## Mg$_3$Zn$_2$O$_5$ (space group #71), (010)-oriented surface, d$_{slab}$ = 8.6 Å
DFT (r2SCAN) results
calculated smallest valence-to-conduction band gap at the same k-point: 3.107 eV

## H$_3$OF (space group #62), free-standing 2D crystal, 2 layers thick
HSE06@PBE results
calculated smallest valence-to-conduction band gap at the same k-point: 9.147 eV

## Ta$_2$O$_5$ (space group #59), (010)-oriented surface, d$_{slab}$ = 19.7 Å
PBE0@PBE results
calculated smallest valence-to-conduction band gap at the same k-point: 4.554 eV
measured: bulk Ta2O5 (Amm2): band gap = 4.0 eV (powder, diffuse reflectance)

## AgBiAsCl (space group R3m), sheet, 1 layer
HSE06@PBE results
calculated smallest valence-to-conduction band gap at the same k-point: 1.478 eV

## rutile TiO2 (space group P42/mnm), (100) surface, 6.9 Å film
DFT (r2SCAN) results
calculated smallest valence-to-conduction band gap at the same k-point: 2.561 eV
measured: bulk TiO2 (rutile, P42/mnm): smallest direct gap = 3.2 eV

## Li$_3$Cl$_2$I (space group #139), (110)-oriented surface, d$_{slab}$ = 5.5 Å
PBE0@PBE results
calculated smallest valence-to-conduction band gap at the same k-point: 6.833 eV

## Nb$_3$N$_5$ (space group #63), (001)-oriented surface, d$_{slab}$ = 5.2 Å
PW91 results
calculated smallest valence-to-conduction band gap at the same k-point: 0.428 eV

## BaSrZr2O6 (space group I-42m), (100) surface, 8.7 Å film
DFT-PBEsol results
calculated smallest valence-to-conduction band gap at the same k-point: 3.696 eV

## MgZnO2 (space group R-3m), (11-20) surface, 4.6 Å film
hybrid DFT (HSE06) results
calculated smallest valence-to-conduction band gap at the same k-point: 1.651 eV
measured: MgZnO2 (alloy, P63mc): band gap = 4.5 eV (film)

## Lu2Se3 (space group Immm), (010) surface, 5.5 Å film
PBE0@PBE results
calculated smallest valence-to-conduction band gap at the same k-point: 3.669 eV

## Y$_2$Si$_3$N$_4$O$_3$ (space group #113), (100)-oriented surface, d$_{slab}$ = 3.8 Å
LAK results
calculated smallest valence-to-conduction band gap at the same k-point: 3.065 eV

## wurtzite CdO, (10$\bar{1}$0)-oriented surface, d$_{slab}$ = 9.4 Å
DFT (r2SCAN) results
calculated smallest valence-to-conduction band gap at the same k-point: 0.616 eV
measured: bulk CdO (Fm-3m): smallest direct gap = 2.2 eV

## Al$_3$PAs$_2$ (space group #156)
PBE+D3 results
calculated smallest valence-to-conduction band gap at the same k-point: 2.152 eV

## InGaS3 (space group R32), (10-10) surface, 3.7 Å film
DFT-PBE results
calculated smallest valence-to-conduction band gap at the same k-point: 1.782 eV
measured: bulk InGaS3 (P61): band gap = 2.73 eV (imaging spectroscopic ellipsometry)

## MgCd$_2$PAs (space group #156)
GLLB-SC results
calculated smallest valence-to-conduction band gap at the same k-point: 0.957 eV

## HgAs$_2$O$_6$ (space group #162)
HSE06@PBE results
calculated smallest valence-to-conduction band gap at the same k-point: 2.900 eV

## YTeCl (space group #186), (11$\bar{2}$0)-oriented surface, d$_{slab}$ = 6.4 Å
HSE06@PBE results
calculated smallest valence-to-conduction band gap at the same k-point: 2.602 eV

## MgZn$_2$O$_3$ (space group #44), (010)-oriented surface, d$_{slab}$ = 14.7 Å
DFT (r2SCAN) results
calculated smallest valence-to-conduction band gap at the same k-point: 2.149 eV
measured: MgZn2O3 (alloy, P63mc): band gap = 3.99 eV (film, optical transmission)

## Al$_2$AsN (space group #8), (010)-oriented surface, d$_{slab}$ = 8.9 Å
DFT (r2SCAN) results
calculated smallest valence-to-conduction band gap at the same k-point: 0.861 eV

## GeC (space group #187), free-standing 2D crystal, layer count 1
HSE06@PBE results
calculated smallest valence-to-conduction band gap at the same k-point: 2.825 eV

## Zn$_2$PBr (space group #156), free-standing 2D crystal, layer count 1
hybrid DFT (HSE06) results
calculated smallest valence-to-conduction band gap at the same k-point: 1.209 eV

## Cs$_3$BrI$_2$ (space group #65), (100)-oriented surface, d$_{slab}$ = 12.6 Å
PW91 results
calculated smallest valence-to-conduction band gap at the same k-point: 3.300 eV

## CaF2 (space group Fm-3m), (111) surface, 9.4 Å film
r2SCAN+D4 results
calculated smallest valence-to-conduction band gap at the same k-point: 7.793 eV
measured: bulk CaF2 (Fm-3m): smallest direct gap = 12.1 eV (far-UV reflectance)

## Zn2PI (space group R3m), sheet, 3 layers
DFT (LDA) results
calculated smallest valence-to-conduction band gap at the same k-point: 0.782 eV